Computed values

At the r2SCAN level, rhombohedral In$_{4}$GaN$_{2}$Sb$_{3}$ in R3m, No. 160 (remark: doubtful) shows a DOS within ~0.2 eV of E$_{F}$ of 0.175 states/eV per atom.
According to PET-OMat-S (machine-learned potential), rhombohedral NiCo$_{3}$GeSi$_{3}$ in R3, No. 146 has an atomic volume of 11.4 Å^3/atom.
According to HSE06, orthorhombic Sr$_{2}$Au$_{2}$ZnSi$_{5}$ in Amm2, No. 38 has a computed band-gap energy of 0.00 eV.
According to HSE06, rhombohedral BaPtZnIn in R3m, No. 160 has a Debye temperature from elastic constants of 164.2 K.
At the r2SCAN level, trigonal CsKLiInCl$_{6}$ in P3m1, No. 156 (remark: doubtful: the cell and its end members may not have kept one structure) shows an energy of mixing ΔE$_{mix}$ (reference states: Cs$_{2}$LiInCl$_{6}$ and K$_{2}$LiInCl$_{6}$, both in space group P-3m1) of 2.225 meV/atom.
According to MACE-MPA-0 (machine-learned potential), Rh4Ni in I4/m (at 10 GPa) (remark: without LO-TO splitting) has a top zone-centre optical mode of 222 cm-1.
At the r2SCAN+rVV10 level, Ti3V3Mo2WCo3 in Imm2 shows a heat of formation of -0.14 eV/atom.
Experimentally, ZnTe (zinc blende, F-43m) has a highest zone-centre phonon of 177 cm⁻¹ (single crystal, 300 K, off-resonance Raman). At the PET-OMAD-S (machine-learned potential) level, hexagonal zinc telluride in P6$_{4}$22, No. 181 (remark: without LO-TO splitting) shows a top zone-centre optical mode of 204 cm-1.
At the PBEsol level, YAsTe in P4/nmm shows an a-axis length of 4.021 angstrom, a cell length c of 8.940 angstrom, a density of 6.697 g/cc, a mean nearest-neighbor separation of 2.972 angstrom, a minimum distance from As to its nearest neighbors of 2.843 angstrom and a d$_{max}$ from As to its first coordination shell of 3.026 angstrom.
According to HSE06, tetragonal AgCd$_{2}$InS$_{4}$ in I-42m, No. 121 has a computed band-gap energy of 1.76 eV.
According to SOGGA11, orthorhombic InAl$_{2}$B$_{2}$N$_{5}$ in Imm2, No. 44 has an atomic volume of 9.1 Å^3/atom.
When MgV2O6 (C2/m) is measured, the volume is 11.28 Å³/atom (diffraction). At the PBEsol level, monoclinic magnesium metavanadate in C2/m, No. 12 (remark: doubtful: the cells may differ in a second way, such as a distortion that only some of them made, so their differences needn't come from the stated change) shows an atomic volume of 13.1 Å^3/atom.
At the PET-OMat-S+D3(BJ) (machine-learned potential) level, orthorhombic Ga$_{6}$As$_{5}$Sb in Pmm2, No. 25 shows a Hill shear modulus of 37.21 GPa, an E$_{Hill}$ of 93.24 GPa, a Poisson's ratio (Voigt–Reuss–Hill average) of 0.253, an empirically estimated Vickers hardness of 5.619 GPa, a longitudinal wave velocity of the polycrystalline aggregate of 4.606 km s⁻¹ and a transverse sound velocity v$_{t}$ of the polycrystalline aggregate of 2.649 km s⁻¹.
According to r2SCAN, trigonal MoVS$_{2}$Se$_{2}$ in P3m1, No. 156 (P = 4 GPa) has a DOS within ~0.2 eV of E$_{F}$ of 0.167 states/eV per atom, a DOS spin polarization near E$_{F}$ of -60.35 % and a maximum atom-resolved spin moment of 0.973 μ_B.
According to r2SCAN, hexagonal CaSc$_{3}$ in P-6m2, No. 187 has a heat of formation of 0.13 eV/atom.
According to MN12-SX, tetragonal Sr$_{2}$Ca$_{2}$Bi$_{2}$S in I4/mmm, No. 139 (uniaxial strain ε = -4.5% along [001]) has a computed band-gap energy of 1.26 eV.